First-principles data

According to DFT-LDA, geikielite (MgTiO₃) (+2% equibiaxial strain in (112̄0)) has a computed E_g of 3.51 eV. Experimentally, unstrained MgTiO3 (geikielite, R-3) has a band gap of 3.7 eV.

According to rVV10, BN (Fmm2) (+3.6% shear strain between [001] and [010]) has a lowest q = 0 optical phonon frequency ν_opt (minus sign if imaginary) of 750.4 cm^-1.

According to DFT (PBEsol), zinc-blende AlP (F4̄3m, no. 216) (-1.5% equibiaxial strain in (111)) (remark: without LO-TO splitting) has a highest phonon wavenumber at q = 0 (without LO–TO splitting) of 446 cm^-1. Measurements on unstrained AlP (zincblende, F-43m) find a zone-centre TO phonon of 54.5 meV.

At the DFT (PBEsol) level, CdZn2SeTe2 (P2) (remark: doubtful: the gap is so narrow that the bands may be inverted) shows a direction-averaged hole mass m_h (harmonic mean) of 0.311 m_e.

According to DFT (PBEsol), MgZnSeS (P1, no. 1) ((001)-plane biaxial strain: +2.4%, cell clamped out of plane) has a lowest q = 0 optical phonon frequency ν_opt (minus sign if imaginary) of 60.62 cm^-1, a direction-averaged optical dielectric constant of 5.907 and a static refractive index n(0) averaged over directions of 2.430.

According to LDA (VWN), VMoP₂ (Imm2, no. 44) has an average DOS within approximately ±0.2 eV of the Fermi level of 0.547 states/eV per atom and an average Fermi velocity of 3.602 10⁵ m/s.

According to vdW-DF3-opt2, CdBe₄S₄Se (R3m, no. 160) (remark: doubtful: it includes the strain energy of another functional's geometry) has a heat of formation of -0.96 eV/atom.

At the MS1 level, FePdNi₂B₂ (Fmm2, no. 42) (remark: not the ground state) shows a magnetic moment per atom of 0.44 μB/atom.

At the DFT (PBEsol) level, TiRu₇ (Cmm2, no. 35) shows a lowest q = 0 optical phonon frequency ν_opt (minus sign if imaginary) of 122.9 cm^-1, an electron-phonon coupling strength λ of 0.693 and an electronic MFP λ_e (T = 300 K) of 3.565 nm.

According to DFT (PBEsol), Ca₂Bi₂O₇ (C2/m, no. 12) has an electron effective mass of 0.39 m_e.

At the DFT (PBEsol) level, Cs₂MgH₄ (I4/mmm, no. 139) shows a computed lowest direct band-gap energy E_dir of 3.115 eV.

At the r2SCAN meta-GGA level, SnPbBe₂SeTe₃ (Pm, no. 6) shows an atomic volume of 28.3 Å3/atom.

According to WC, ScPtP (F4̄3m, no. 216) has a bulk modulus of 139 GPa.

At the DSH+SOC level, PbCdSn₂Se₄ (C2/m, no. 12) (+1.5% equibiaxial strain in (010)) shows a computed E_g of 0.41 eV.

At the OFR2 level, Ta₃Sb₂ (R3̄m, no. 166) shows an average DOS within approximately ±0.2 eV of the Fermi level of 0.591 states/eV per atom.

At the DFT (PBEsol) level, Na₂LiInBr₄Cl₂ (P1, no. 1) shows a static dielectric constant of 6.8.

At the r2SCAN meta-GGA level, SnZn₄Se₅ (Imm2, no. 44) ((001)-plane biaxial strain: +1%, cell clamped out of plane) shows a lowest q = 0 optical phonon frequency ν_opt (minus sign if imaginary) of 27.68 cm^-1, a direction-averaged optical dielectric constant of 7.356 and a static refractive index n(0) averaged over directions of 2.712.

According to DFT (PBEsol), CsNaSn2Cl6 (R3) has a lowest q = 0 optical phonon frequency ν_opt (minus sign if imaginary) of 40.44 cm^-1, a direction-averaged optical dielectric constant of 4.034, a static refractive index n(0) averaged over directions of 2.009 and a birefringence (n_e − n_o) of -0.009.

According to AM05, BaPb₂F₆ (Immm, no. 71) (at a pressure of 7.5 GPa) has a computed lowest direct band-gap energy E_dir of 4.893 eV.

At the HISS+SOC level, Pd₄CuGaAs (P4/mmm, no. 123) shows an atomic volume of 15.0 Å3/atom.

At the HISS level, ZrSnSe₄ (P2/m, no. 10) (remark: doubtful: it includes the strain energy of another functional's geometry) shows an energy of mixing ΔE_mix (reference states: SnSe₂ and ZrSe₂, both in space group R3̄m) of 57.22 meV atom⁻¹.

According to r2SCAN meta-GGA, BaCaAs2 (P-6m2) (+1% uniaxial strain along [1-100]) has an E(ε) − E(0) of 0.594 meV atom⁻¹ and a uniaxial tensile stress (negative in compression) of 0.607 GPa.

At the mBEEF level, Zr2TiNi (P4mm) shows an atomic volume of 17.9 Å3/atom.

According to DFT (PBEsol), NiZnAl₄ (I4₁/amd, no. 141) has a bulk modulus of 99 GPa.

According to SevenNet-l3i5 (machine-learned potential), TaNb₃Ni₄Ga₄ (P4̄3m, no. 215) has an atomic volume of 15.7 Å3/atom.

According to EAM (force field), FePdCu₂ (P4mm, no. 99) has an atomic volume of 12.7 Å3/atom.

According to r2SCAN meta-GGA, ordered GaAs₀.₄Sb₀.₆ (Imm2, no. 44) has an atomic volume of 26.3 Å3/atom.

According to HSE06@PBE, B1 SrO has a computed E_g of 5.02 eV. When it is measured, the band gap is 5.7 eV.

According to HSE06 hybrid DFT, MgGa₂HfO₆ (R3, no. 146) has a computed E_g of 5.44 eV.

According to r2SCAN+rVV10, α-PbO (P4/nmm) (+1.5% uniaxial strain along [001]) has a lowest q = 0 optical phonon frequency ν_opt (minus sign if imaginary) of 85.46 cm^-1.

According to MACE-MPA-0 (machine-learned potential), YTiN (P4/nmm, no. 129) has a bulk modulus of 137 GPa.

At the r2SCAN meta-GGA level, BaVN3 (Cmcm) (at 4 GPa) shows an atomic volume of 15.0 Å3/atom.